{"formula": "CsKPtH2", "sg": "R3m", "xc": "SevenNet-l3i5 (machine-learned potential)", "formation enthalpy [eV/atom]": -0.31}
{"formula": "Mn2GaGe", "sg": "Fm-3m", "xc": "PET-OMat-S (machine-learned potential)", "formation enthalpy [eV/atom]": 0.01}
{"formula": "HfP2O6F2", "sg": "P-3m1", "xc": "TASK", "remark": "doubtful", "conduction-band effective mass [m0]": 1.06}
{"formula": "FrRhF6", "sg": "R-3", "xc": "rev-vdW-DF2", "mean density of states in a window of roughly ±0.2 eV centred on EF [states/eV per atom]": 0.926, "spin polarization near the Fermi level [%]": -99.99, "maximum local spin moment [μB]": 1.168}
{"formula": "BiInSb2Se6", "sg": "R3m", "xc": "r²SCAN+D3(BJ)", "directionally averaged hole effective mass (harmonic mean) [m0]": 0.559}
{"formula": "Gd3ScO", "sg": "Pm-3m", "case": "(001) biaxial strain, ε = -2.4%", "xc": "PBEsol+SOC", "remark": "not the ground state", "mean density of states in a window of roughly ±0.2 eV centred on EF [states/eV per atom]": 1.012, "maximum local spin moment [μB]": 6.820, "magnitude of the largest atomic orbital magnetic moment [μB]": 0.058}
{"formula": "Zn3SSe2", "sg": "I-4m2", "xc": "LDA", "formation enthalpy [eV/atom]": -0.76}
{"formula": "Zn2GaNO2", "sg": "Cmc2_1", "xc": "PBEsol", "conduction-band effective mass [m0]": 0.15}
{"formula": "InGaAl2N4", "sg": "P-42m", "case": "+1% biaxial strain in the (001) plane", "xc": "vdW-DF", "strain energy [meV/atom]": 1.500, "⟨σ∥⟩ (tension positive) [GPa]": 1.863}
{"formula": "YNiSb", "sg": "P63/mmc", "observed": "YNiSb (F-43m): volume = 20.96 Å³/atom (diffraction)", "xc": "mBEEF", "volume [Å³/atom]": 20.9}
{"formula": "Mg3SnSe4", "sg": "Cmmm", "xc": "LDA (VWN)", "calculated bandgap [eV]": 0.41}
{"formula": "Y3Co2Ga", "sg": "P4/mmm", "xc": "r²SCAN+rVV10", "calculated bandgap [eV]": 0.00}